Within r2SCAN, Re2Co21B6 in Fm-3m is found to have a volume of 9.6 Å³/atom. In experiments on it, the volume is 10.02 Å³/atom (diffraction). Within diffusion Monte Carlo on cohesion (with LDA's fixed nodes, against r2SCAN), SrAlC2 in R-3m is found to have a correction by diffusion Monte Carlo to the cohesive energy of -0.02 eV per atom. Within r2SCAN, Ti4CrGa3 in I4/mcm is found to have a formation energy of -0.45 eV/atom. Within r2SCAN, Sr3AlWN5 in Cmcm is found to have a magnetic moment of 0.00 μB/atom. Nb3Mo2C in P4/nmm (non-spin-polarized) was studied in r2SCAN, where its formation energy equals -0.29 eV/atom. NiCr2Se4 in C2/m was studied in r2SCAN+rVV10, where its volume equals 18.4 Å³/atom. ZnCr2TiN2 in P63/mmc (double counting: following, bands: pbesol, kelvin: 600) was studied in PBEsol+DMFT at 600 K, where its magnetic ions' share of the states at the poorer edge of the gap by DMFT, taken as 0 if there is no gap or a wide band sets it equals 0.00 %. Y2BeSi3(11-20) surface in P6/mmm was studied in r2SCAN, where its surface energy equals 1.36 J/m2. Within r2SCAN+U, the (210) surface of KAgNiF6 in F-43m (remark: may be polar) is found to have a surface energy of 0.67 J/m2. Within r2SCAN+rVV10, SbSiSe4 in C2/m (non-spin-polarized) is found to have a volume of 33.3 Å³/atom. MgB7 in Amm2 was studied in HSE06, where its calculated band gap equals 1.37 eV. Experimentally, MgB7 (Imma) has a band gap of 1.9 eV (single crystal, UV-vis spectroscopy). NiRhAl2(102) surface in P4/mmm (non-spin-polarized) was studied in r2SCAN, where its surface energy equals 1.83 J/m2. Within HSE06+D3, CdTe in Pbca is found to have a calculated least direct gap of 1.76 eV, a calculated band gap with spin-orbit coupling of 1.47 eV, a density of 5.92 g/cm³ and an energy above competing phases of 39 meV/atom. In the lab, CdTe (F-43m) shows a band gap of 1.45 eV (bulk) and a density of 5.86 g/cm³ (300 K). In the lab, CdTe (cubic, F-43m) shows a band gap of 1.45 eV. Sr2GeO3 in P3 was studied in r2SCAN, where its density equals 4.95 g/cm³, its energy above competing phases equals 46 meV/atom and its cohesive energy equals 5.21 eV/atom. Ba2TiSiP4 in Fddd was studied in r2SCAN, where its volume equals 26.3 Å³/atom. Sc2GaN3 in Imm2 was studied in r2SCAN, where its volume equals 11.4 Å³/atom.